We ran r2SCAN on tetragonal BaMo2O4 (I41/amd) and found that its cell parameter a is 7.080 Å, its lattice parameter c is 8.062 Å, its density is 6.462 g/cm3 and its ⟨d_NN⟩ is 2.188 Å.
We ran HSE06+D3 on monoclinic sulfur (C2/c) (6 GPa) and found that its cell parameter a is 4.989 Å, its b is 6.952 Å, its lattice parameter c is 4.833 Å, its density is 2.716 g/cm3, its ⟨d_NN⟩ is 1.967 Å and its smallest first-neighbour distance of sulfur is 1.967 Å. As measured, S (C2/c) has a = 12.533, b = 10.275 Å (single crystal, 163 K, single-crystal X-ray diffraction, on the paper's own axes). As measured, S (S10, C2/c) at ambient pressure has a density of 2.103 g/cm³ (163 K).
When trigonal RbCdSbCl6 (P312) ((0001) in-plane biaxial strain of +1.2%) is calculated with HSE06, the cell parameter a is 7.018 Å, the lattice parameter c is 7.133 Å, the density is 2.906 g/cm3, the ⟨d_NN⟩ is 2.739 Å, the smallest first-neighbour distance of chlorine is 2.662 Å and the longest Cl bond length in the first coordination shell is 2.667 Å.
When trigonal CdSnS (P3m1) ((0001) in-plane biaxial strain of +1.2%) is calculated with r2SCAN, the cell parameter a is 3.941 Å, the lattice parameter c is 5.399 Å, the density is 6.019 g/cm3, the ⟨d_NN⟩ is 2.804 Å, the smallest first-neighbour distance of tin is 2.844 Å and the longest Sn bond length in the first coordination shell is 3.088 Å.
We ran r2SCAN on Ba2Ag4CuGe3 (P-4m2) (+0.5% biaxial strain in the (001) plane) and found that its cell parameter a is 4.646 Å, its lattice parameter c is 10.55 Å, its density is 7.197 g/cm3, its ⟨d_NN⟩ is 2.824 Å, its smallest first-neighbour distance of germanium is 2.630 Å and its longest Ge bond length in the first coordination shell is 2.695 Å.
When rhombohedral BaReF6 (R-3m) is calculated with HSE06, the cell parameter a is 7.537 Å, the lattice parameter c is 7.437 Å, the density is 5.956 g/cm3 and the ⟨d_NN⟩ is 2.063 Å.
We ran r2SCAN on tetragonal Au3AgIn5 (I-4m2) and found that its cell parameter a is 4.636 Å, its lattice parameter c is 19.37 Å, its density is 10.15 g/cm3 and its ⟨d_NN⟩ is 2.802 Å.
We ran HSE06 on MnCr2SiSe6 (R3) (-1% biaxial strain in the (0001) plane) and found that its cell parameter a is 6.345 Å, its lattice parameter c is 17.44 Å, its density is 5.414 g/cm3, its ⟨d_NN⟩ is 2.480 Å, its smallest first-neighbour distance of manganese is 2.577 Å and its longest Mn bond length in the first coordination shell is 2.730 Å.
When trigonal TiCrAlC (P-3m1) is calculated with r2SCAN, the cell parameter a is 2.952 Å, the lattice parameter c is 13.07 Å, the density is 4.677 g/cm3 and the ⟨d_NN⟩ is 2.185 Å.
When Fe4Co3Ni (Pmmm) is calculated with PBEsol, the cell parameter a is 2.878 Å, the b is 3.907 Å, the lattice parameter c is 7.809 Å, the density is 8.678 g/cm3 and the ⟨d_NN⟩ is 2.415 Å.
When N (P21) is calculated with r2SCAN+D3(BJ), the cell parameter a is 3.492 Å, the b is 6.502 Å, the lattice parameter c is 3.791 Å, the density is 1.197 g/cm3, the ⟨d_NN⟩ is 1.107 Å and the β angle of the conventional unit cell is 115.5 °. Experiment gives N2 (solid) a density of 1.0265 g/cm³ (solid nitrogen).
We ran HSE06 on trigonal CaSnTeO6 (P312) (uniaxial [1-100] strain of +3%) and found that its cell parameter a is 5.376 Å, its lattice parameter c is 5.005 Å, its density is 5.181 g/cm3, its ⟨d_NN⟩ is 1.994 Å, its smallest first-neighbour distance of calcium is 2.407 Å and its longest Ca bond length in the first coordination shell is 2.453 Å.
We ran PBEsol on rhombohedral Ti2Co3Ga (R-3m) and found that its cell parameter a is 4.781 Å, its lattice parameter c is 11.26 Å, its density is 7.650 g/cm3 and its ⟨d_NN⟩ is 2.463 Å.
We ran r2SCAN on CrPd9Ag2 (P4/mmm) (spins alternating (001) planes) and found that its cell parameter a is 3.941 Å, its lattice parameter c is 11.79 Å, its density is 11.11 g/cm3 and its ⟨d_NN⟩ is 2.759 Å.
We ran PBEsol on α-cristobalite silica and found that its cell parameter a is 5.046 Å, its lattice parameter c is 7.036 Å, its density is 2.227 g/cm3, its ⟨d_NN⟩ is 1.620 Å and its minimum Si–neighbor distance d_min is 1.620 Å. Measurements on it find a = 4.969, c = 6.925 Å (α-cristobalite) and a density of 2.26 g/cm³ (cristobalite, X-ray density, phase in fly ash sintered at 1200 C, X-ray diffraction).
When TiPtSe3Te (Cm) (at 1.5 GPa) is calculated with r2SCAN+rVV10, the cell parameter a is 13.65 Å, the b is 3.630 Å, the lattice parameter c is 6.129 Å, the density is 7.429 g/cm3, the ⟨d_NN⟩ is 2.504 Å and the average of the 8 shortest interatomic distances from the Ti site is 2.745 Å.